Crystal, Symmetry, Case, Theory, Remark, Result, measured
VMoN2, P3m1, P3m1 order with 19% unlike pairs, PET-MAD-S 1.6 (machine-learned potential), -, energy difference ΔE with respect to the P3m1 arrangement having 12% dissimilar-atom pairs -6.841 meV per atom, -
ZrSiC2, P63mc, -, PBE, -, theoretical smallest direct gap 0.670 eV, -
cesium platinum germanide (CsPtGe3), I4mm, -, LDA, -, ΔH_f -0.23 eV atom⁻¹, -
barium vanadium tantalum oxide (Ba2VTaO6), P4/mmm, -, MACE-MPA-0 (machine-learned potential), -, compression modulus 143 GPa, -
CSi3, Pmma, -, PET-OMAD-S (machine-learned potential), -, V/N 15.4 Å^3/atom, -
TaSi7C8, R3m, "+2.4% uniaxial strain along [0001], other dimensions held", PBE, -, average nearest-neighbour interatomic distance 1.924 Å; shortest bond length from C to its first coordination sphere 1.911 Å; longest center-to-vertex distance in the C coordination polyhedron 2.058 Å, -
Li-Sn compound Li13Sn5, P-3m1, at 3 GPa, r²SCAN, -, a-axis length 4.554 Å; c 16.61 Å; D_calc 3.806 g/cc; average nearest-neighbour interatomic distance 2.722 Å; shortest bond length from Li to its first coordination sphere 2.686 Å; longest center-to-vertex distance in the Li coordination polyhedron 3.313 Å, "Li13Sn5 (P-3m1) at ambient pressure: density 3.46 g/cm³; Li13Sn5 (trigonal, P-3m1) at ambient pressure: a = 4.7, c = 17.12 Å"
magnesium telluride, P63/mmc, at 8 GPa, LDA, -, a-axis length 4.608 Å; c 5.748 Å; D_calc 4.774 g/cc; average nearest-neighbour interatomic distance 2.660 Å; shortest bond length from Mg to its first coordination sphere 2.660 Å; longest center-to-vertex distance in the Mg coordination polyhedron 2.874 Å, "MgTe (wurtzite, P63mc) at ambient pressure: density 3.86 g/cm³ (calculated (X-ray) density)"
sulphur, Pm-3m, -, vdW-DF-C09, -, electronic DOS in a window of about ±0.2 eV centered on the Fermi energy 0.455 states/eV per atom; average v_F 14.82 10⁵ m/s, -
IrCo, R-3m, -0.8% biaxial strain in the (11-20) plane, SevenNet-l3i5 (machine-learned potential), -, V/N 12.6 Å^3/atom, -
AlB7N8, Cm, at 1 GPa, GFN1-xTB (tight binding), doubtful: it relaxed to a cell whose proportions differ from the given one's by over 8%, V/N 10.2 Å^3/atom, -
iron palladium, P63/mmc, -, LDA, -, electronic DOS in a window of about ±0.2 eV centered on the Fermi energy 0.769 states/eV per atom; average v_F 3.783 10⁵ m/s; DOS spin polarization near E_F -60.34 %; largest on-site spin moment 2.754 Bohr magnetons, "FePd (CuAu (L1_0) type, ordered, P4/mmm): ordered moment 2.9 μB (for Fe, extrapolated to 0 K, neutron diffraction and magnetization)"
barium strontium mercury arsenide (BaSrHgAs2), P3m1, -, WC, doubtful, electronic DOS in a window of about ±0.2 eV centered on the Fermi energy 0.113 states/eV per atom, -
yttrium aluminum gallium nitride (Y2AlGaN4), R3m, -, revTPSS, doubtful: it includes the strain energy of another functional's geometry, ΔH_f -1.07 eV atom⁻¹, -
GeSb2SeTe3, -, "isolated sheet, +3.6% uniaxial strain in its plane, at right angles to a shortest lattice vector, other dimensions held", PBE0@PBE, -, theoretical energy gap 1.32 eV, -
Pt8GeSi7, Pm, +4.5% shear strain between [100] and [001], WC, -, electronic DOS in a window of about ±0.4 eV centered on the Fermi energy 0.259 states/eV per atom, -
In3GaTe2Se2, F222, +1% uniaxial strain along [001], HSE06, -, theoretical energy gap 0.44 eV, -
Ni-Ru compound NiRu, R-3m, -, PBEsol, -, electronic DOS in a window of about ±0.2 eV centered on the Fermi energy 1.300 states/eV per atom; average v_F 3.733 10⁵ m/s, -
ZnAl2P2I2, R3m, at 3 GPa, rVV10, -, a-axis length 3.878 Å; c 81.28 Å; D_calc 4.096 g/cc; average nearest-neighbour interatomic distance 2.528 Å; shortest bond length from Al to its first coordination sphere 2.316 Å; longest center-to-vertex distance in the Al coordination polyhedron 2.931 Å, -
hcp elemental silver, -, +0.5% uniaxial strain along [0001], SCC-DFTB (tight binding), -, V/N 19.3 Å^3/atom, unstrained Ag (P63/mmc): volume 17.81 Å³/atom (diffraction)
CrCoF2Cl2, Cmmm, -, rSCAN, -, net spin moment 0.17 μB/atom, -
lithium palladium silicide (LiPdSi2), Cmcm, -, PBEsol, -, electronic DOS in a window of about ±0.2 eV centered on the Fermi energy 0.415 states/eV per atom, -
indium aluminum nitride (InAl5N6), Cm, -, revTPSS, doubtful, direction-averaged hole mass m_h (harmonic mean) 0.952 m_0, -
AgAu2, Immm, -3% biaxial strain in the (001) plane, PET-OMat-S (machine-learned potential), without LO-TO splitting, highest-frequency Γ mode without LO–TO splitting 137 cm-1, -
W, Im-3m, -, PBEsol, -, electronic DOS in a window of about ±0.2 eV centered on the Fermi energy 0.449 states/eV per atom; average v_F 8.228 10⁵ m/s; Hill shear modulus 157.8 GPa; Young's modulus (Voigt–Reuss–Hill average) 407.5 GPa; elastic stiffness coefficient c11 545.7 GPa; elastic stiffness coefficient c12 214.9 GPa, "shear modulus 160.6 GPa (293 K), Young's modulus 400 GPa (wire), C11 523.3 GPa (single crystal, 300 K, adiabatic), C12 204.37 GPa (cubic, single crystal, 297 K)"
hexagonal lithium peroxide, -, "+1% uniaxial strain along [11-20], other dimensions held", PBEsol, -, lowest optical phonon frequency at Γ (imaginary shown as negative) 131.8 cm-1; mean high-frequency relative permittivity 3.203; directionally averaged long-wavelength refractive index 1.790, -
hafnium zirconium titanium oxide (HfZr2TiO8), Pm, "+3.6% uniaxial strain along [100], other dimensions held", PBE, -, direction-averaged hole mass m_h (harmonic mean) 3.126 m_0; E_strain 12.91 meV per atom; σ_uniaxial (tensile > 0) 5.666 GPa, -
PbBPF10, P-62m, -, PBE, -, ΔH_f -2.65 eV atom⁻¹, -
Sn2Ge3Si3, Pm, -, LDA, -, ΔH_f 0.11 eV atom⁻¹, -
Ni, Fm-3m, -1.5% biaxial strain in the (001) plane, SevenNet-0 (machine-learned potential), -, E_strain 3.833 meV per atom; average in-plane stress (σ_xx + σ_yy)/2 (tensile > 0) -3.925 GPa, -
scandium indium telluride (ScInTe3), P3m1, -, PBE+D3(BJ), -, ΔH_f -0.51 eV atom⁻¹, -
indium gallium phosphide (In3GaP4), Cm, -, PBE, -, V/N 25.0 Å^3/atom, -